Calculated properties

Formula  Symmetry  Case  Method  Result  lab value
HfZr3Se8  Pm, #6  -  DFT-PBEsol  average distance from the Se site to the atoms in its nearest-neighbour shell 2.739 Å  -
ZrTi3O8  Pm, #6  -  DFT-HSE06  theoretical band gap Eg 4.51 eV  -
Ga2SeS  P63mc, #186  (0001)-plane biaxial strain: -1%  PBEsol+D3(BJ)  directionally averaged hole effective mass (harmonic mean) 0.299 m₀; E_strain 2.075 meV per atom; average in-plane stress (tensile positive) -1.379 GPa  -
Ni2CuSn  Amm2  -  PET-OMat-S (machine-learned potential)  V/N 13.3 Å³ per atom  Ni2CuSn (Fm-3m): volume = 13.05 Å³/atom (diffraction)